Calculated properties

Task: estimate the HSE06 hybrid DFT result for La2YO2 (No. 139) (+3.6% uniaxial deformation along [100]).
Answer: calculated band gap 0.00 eV

Task: estimate the HISS result for Mn7CuO8 (P4/mmm) (remark: not the ground state).
Answer: calculated band gap 0.00 eV

Q: What does r2SCAN meta-GGA give for NbMo3Co3 (P-6m2) (-1.5% uniaxial strain along [11-20])?
A: The calculated band gap is 0.00 eV.

Q: What does r2SCAN meta-GGA give for Rh5Ni (No. 65) (same cell size and shape as Rh5Pt)?
A: The calculated band gap is 0.00 eV.

Q: What does HISS give for Nb2CrMn3Co6 (No. 12)?
A: The calculated band gap is 0.00 eV.

Task: estimate the HSE06 hybrid DFT result for ZrTiMoPd (No. 99).
Answer: calculated band gap 0.00 eV

Q: What does SCAN give for Rh3In4 (No. 166)?
A: The calculated band gap is 0.00 eV.

Task: estimate the AM05 result for Au6NiBi (No. 123).
Answer: calculated band gap 0.00 eV

Task: estimate the HSE12s result for IrF4 (No. 43).
Answer: calculated band gap 2.27 eV

Q: What does N12 give for TaNbB4 (No. 71)?
A: The calculated band gap is 0.00 eV.

Task: estimate the PBEsol+DMFT result for SmYCo (No. 71) (-0.5% (100) biaxial strain) (remark: 4f levels left out).
Answer: calculated band gap 0.00 eV

Q: What does DFT (PBEsol) give for MgCd2Hg2Te5 (No. 119) (+2% [001] uniaxial strain, lateral dimensions fixed)?
A: The calculated band gap is 0.15 eV.

Q: What does SCAN give for PtSnMoS6 (No. 156)?
A: The calculated band gap is 0.00 eV.

Task: estimate the r2SCAN meta-GGA result for Ag3Au3In2 (No. 5) (+1% (001) biaxial strain).
Answer: calculated band gap 0.00 eV

Q: What does HSEsol give for NbMn2Te6 (No. 12) (-0.8% (010) biaxial strain)?
A: The calculated band gap is 0.00 eV.

Q: What does r2SCAN meta-GGA give for Ba2Mg4Au2ZnCd (No. 99)?
A: The calculated band gap is 0.00 eV.

Task: estimate the r2SCAN meta-GGA result for Ba2NiAl (R3m) (on the lattice of Ba2PtAl).
Answer: calculated band gap 0.00 eV

Task: estimate the evGW0@r²SCAN result for C4H6O2 (P21/c).
Answer: calculated band gap 9.26 eV

Q: What does r2SCAN meta-GGA give for Lu2S3 (No. 62) (-1% uniaxial deformation along [001])?
A: The calculated band gap is 1.00 eV.
In the lab, unstrained Lu2S3 (R-3c) shows a band gap of 3.44 eV (295 K, optical absorption edge).

Q: What does HSE06 hybrid DFT give for LuZnGe (No. 194) (same cell size and shape as LaZnGe)?
A: The calculated band gap is 0.00 eV.

Q: What does r²SCAN0 give for CdZn5SSe5 (No. 156) (-2.4% uniaxial deformation along [11-20])?
A: The calculated band gap is 3.22 eV.

Task: estimate the PBEsol+DMFT result for ZrRuMnAl (F-43m).
Answer: calculated band gap 0.00 eV

Q: What does TASK give for ZnZrO3 (I4/mcm)?
A: The calculated band gap is 2.09 eV.

Q: What does MS-PBEl give for Ti2Rh (No. 139)?
A: The calculated band gap is 0.00 eV.
Experiment gives Ti2Rh (phase not stated) a band gap of 0 eV (a metal, no gap).